Calculated properties

NbMo2Se4Te2 in P-6m2, No. 187 | HSE12 | largest atomic spin magnetic moment: 0.331 μB
La2Co2O5 in Pbam, No. 55 | HSE06 | largest atomic spin magnetic moment: 2.715 μB
VSnS3Se in Ima2, -2% biaxial strain in the (001) plane | HSE03 | largest atomic spin magnetic moment: 1.153 μB
Sr2FeMoO6 in P4/mmm, No. 123 | HSE06 (remark: doubtful) | largest atomic spin magnetic moment: 4.169 μB
LaMoO4 in I41/amd, No. 141 | PBEsol | largest atomic spin magnetic moment: 0.367 μB
V2MoSe2Te4 in P3m1, No. 156 | r2SCAN | largest atomic spin magnetic moment: 1.163 μB
AgFeSnSe4 in Imma, No. 74, (001) plane strained biaxially by -1% | HSEsol | largest atomic spin magnetic moment: 1.344 μB
Li4MnVP3O12 in P1, No. 1 | PBEsol+SOC | largest atomic spin magnetic moment: 4.480 μB | largest absolute orbital contribution to an atom's magnetic moment: 0.121 μB
MnNiV2O7 in C2, No. 5, -4.5% uniaxial strain parallel to [001] | r²SCAN+rVV10 (remark: not the ground state) | largest atomic spin magnetic moment: 4.190 μB
Rb2AgRuF6 in Fm-3m, No. 225 | r²SCAN+SOC | largest atomic spin magnetic moment: 0.820 μB | largest absolute orbital contribution to an atom's magnetic moment: 0.418 μB
LuVPO in Pmma, No. 51 | r2SCAN | largest atomic spin magnetic moment: 2.045 μB
Cs2LiCrF6 in P-3m1 | PBE0-1/3 | largest atomic spin magnetic moment: 2.865 μB
FeCoC in P2/m, No. 10, moments aligned in the same direction | PBEsol | largest atomic spin magnetic moment: 1.282 μB | DOS within ~0.4 eV of EF: 0.981 states/eV per atom | spin polarization near the Fermi level: -35.98 %
TlNiAlF6 in P312, No. 149, (0001) plane strained biaxially by +1.2% | WC | largest atomic spin magnetic moment: 1.698 μB
TlFeSi3O8 in P-1 | PBE+U | largest atomic spin magnetic moment: 4.280 μB
InMnGaH6 in P312, No. 149 | MS2 | largest atomic spin magnetic moment: 0.942 μB
C16H28CuN2O2 in C2/c, No. 15, (100) plane strained biaxially by -0.75% | Hartree-Fock | largest atomic spin magnetic moment: 0.930 μB
CrVO4-type PVO4 in Cmcm, No. 63, moments aligned in the same direction | HSE03 | largest atomic spin magnetic moment: 1.883 μB [measured: PVO4 (Cmcm): ordered moment = 0.8 μB (for V, at 2 K, by neutron diffraction, on a powder)]
PbMn2F6 in P-31m, No. 162, alternating spin-up and spin-down (0001) planes | LAK | largest atomic spin magnetic moment: 4.602 μB
LiMn3O6 in C2/m, No. 12 | PBEsol+U+SOC | largest atomic spin magnetic moment: 3.833 μB | largest absolute orbital contribution to an atom's magnetic moment: 0.015 μB
GdAuOS in Cmme | mBEEF | largest atomic spin magnetic moment: 6.824 μB
Y2MnZrS6 in R3, No. 146, (10-10) plane strained biaxially by +1.6% | HSE06 | largest atomic spin magnetic moment: 4.521 μB | E_strain: 3.462 meV per atom | mean in-plane normal stress in the tension-positive convention: 1.568 GPa
Cu2CrGaO4 in P-3m1, No. 164, moments aligned in the same direction | N12 (remark: doubtful: the cell isn't fully relaxed) | largest atomic spin magnetic moment: 2.767 μB
Mn3AlTe6 in Pm, No. 6 | PBEsol | largest atomic spin magnetic moment: 3.435 μB